Computed values

TaAgO3 (space group Pm-3m) | WC | density of states N(E) averaged over approximately E_F ± 0.2 eV 1.321 states/eV per atom
indium suboxide (space group Pn-3m) | MACE-MPA-0 (machine-learned potential) | V/N 22.2 A^3/atom
AgAsO2 (space group C2), +1.5% uniaxial strain along [001], other dimensions held | PBEsol (remark: without LO-TO splitting) | top zone-centre optical mode 735 cm-1
ordered W0.25Mo0.75S2 (space group Pmm2) | PBE0@PBE | calculated band gap 1.92 eV
face-centered cubic palladium | r2SCAN+rVV10 | bulk modulus 196 GPa [measured: bulk modulus 195.4 GPa (0 K, low-temperature limit)]
magnesium tin nitride (space group P3m1) | PET-MAD-S 1.6 (machine-learned potential) | lowest zone-centre optic mode frequency (negative when imaginary) 140.7 cm-1
LiFePO4 (space group Pnma), +1% biaxial strain in the (001) plane | LAK | total magnetic moment per atom 0.57 Bohr magnetons per atom [measured: unstrained LiFePO4 (orthorhombic olivine, Pnma): saturation moment per atom 0.6286 μB (single crystal, in a saturating field, 5 K, pulsed-field magnetization)]
MoCrNi2 (space group P4/mmm), +2.4% biaxial strain in the (001) plane | PBE (remark: doubtful) | strain along the (001) plane normal -2.546 %
Sn2CSi5 (space group Cmm2), at 2 GPa | LDA | V/N 19.6 A^3/atom
WRu3 (space group Pmmm) | PBE | density of states N(E) averaged over approximately E_F ± 0.2 eV 0.944 states/eV per atom | average electron speed at the Fermi level 4.180 10⁵ m/s
GaSbSe3, ultrathin sheet | r²SCAN | density of states N(E) averaged over approximately E_F ± 0.2 eV 0.287 states/eV per atom
TaNbC (space group P3m1), +1.5% biaxial strain in the (10-10) plane | r²SCAN (remark: doubtful: the k-mesh, or the interpolation on it, may be too coarse) | density of states N(E) averaged over approximately E_F ± 0.2 eV 0.228 states/eV per atom
ordered Sn0.5Ge0.5O2 (space group Cmmm), -3% uniaxial strain along [001] | rigid-ion Morse (force field) | lowest zone-centre optic mode frequency (negative when imaginary) 190.3 cm-1
InNaO (space group P4/mmm), +2.25% biaxial strain in the (110) plane | PBEsol | density of states N(E) averaged over approximately E_F ± 0.2 eV 0.224 states/eV per atom | strain energy 7.685 meV/atom | mean in-plane stress (negative in compression) 3.284 GPa
TiAlN2 (space group P4/mmm) | PBEsol | crystallographic density D_x 4.789 g/cm^3 | average nearest-neighbor distance 2.062 Å | length of lattice vector a 2.916 Å | cell parameter along the c axis 4.193 Å | ⟨d⟩ from the Ti site to its 6 NNs 2.074 Å
indium monoselenide (space group P63/mmc) | PBEsol | formation energy per atom -0.41 eV/atom [measured: InSe (phase not stated): formation enthalpy -28 kcal/mol (298 K)]
ordered GaTe0.25Se0.5S0.25 (space group P3m1) | LDA | hole conductivity effective mass (directional harmonic mean) 0.215 m_0
fluorite-type cobalt disilicide (space group Fm-3m), +1% biaxial strain in the (001) plane | PET-OMat-S (machine-learned potential) | lowest zone-centre optic mode frequency (negative when imaginary) 298.3 cm-1
willemite-II silicon nitride (space group I-43d), -1.5% biaxial strain in the (110) plane | GFN1-xTB (tight binding) | V/N 10.2 A^3/atom [measured: unstrained Si3N4 (P63/m): volume 10.39 Å³/atom (150 K, diffraction)]
Hf4AuMgAl6 (space group C2/m) | MACE-MPA-0 (machine-learned potential) | formation energy per atom -0.41 eV/atom
BiSbSe3 (space group Cc), +2% biaxial strain in the (100) plane | PET-OMAD-S (machine-learned potential) (remark: doubtful: it relaxed to a cell whose proportions differ from the given one's by over 8%) | strain energy 3.116 meV/atom | mean in-plane stress (negative in compression) 0.803 GPa
chromium ditelluride (space group Pa-3) | PBEsol | calculated band gap 0.00 eV
Fe5Co2Pt2Ni (space group P4/mmm), -1% uniaxial strain along [110] | PBEsol | total magnetic moment per atom 1.81 Bohr magnetons per atom
NiFe (space group P4mm) | PBEsol | density of states N(E) averaged over approximately E_F ± 0.2 eV 0.766 states/eV per atom | spin polarization ratio near the Fermi energy -43.27 % | largest atomic spin magnetic moment 2.620 Bohr magnetons [measured: Fe0.5Ni0.5 (alloy, Fm-3m): ordered moment 2.6 μB (for Fe, neutron diffraction and magnetometry)]
cubic potassium tantalate, -1% biaxial strain in the (001) plane | PBE | crystallographic density D_x 6.920 g/cm^3 | average nearest-neighbor distance 2.165 Å | shortest Ta nearest-neighbour distance 1.994 Å | longest Ta bond length in the first coordination shell 2.022 Å | strain along the (001) plane normal 0.372 % [measured: unstrained KTaO3 (cubic perovskite, Pm-3m): density 7.012 g/cm³]
ordered BaZr0.5Ti0.5O3 (space group P4/mmm), +1.6% uniaxial strain along [001] | HSE06 | calculated band gap 3.62 eV [measured: unstrained BaZr0.5Ti0.5O3 (alloy, Pm-3m): band gap 3.3 eV (diffuse reflectance)]
sodium nitrite (space group Imm2), -1.2% biaxial strain in the (100) plane | PBEsol | strain energy 1.068 meV/atom | mean in-plane stress (negative in compression) -0.804 GPa
In2FeF4 (space group I4/mmm) | PBEsol | formation energy per atom -1.65 eV/atom
FeCoZnSi (space group F-43m), at 6 GPa | PBE | length of lattice vector a 5.705 Å | crystallographic density D_x 7.449 g/cm^3 | average nearest-neighbor distance 2.470 Å
ordered Al0.75In0.25P (space group P-43m), -0.5% uniaxial strain along [001] | mBJ | calculated band gap 2.42 eV
ordered Ta0.5Nb0.5C (space group P-6m2) | PET-MAD-S 1.6 (machine-learned potential) (remark: without LO-TO splitting) | top zone-centre optical mode 594 cm-1
InAl4N5 (space group R-3m) | PBEsol (remark: without LO-TO splitting) | top zone-centre optical mode 786 cm-1